Calculated properties

[PBE] D022 ZrAl3 (I4/mmm): energy of formation = -0.5 eV per atom [experimental value: ZrAl3 (D023 tetragonal (tI16), I4/mmm): formation enthalpy -206.4 kJ/mol (298 K, solution calorimetry in liquid Al)]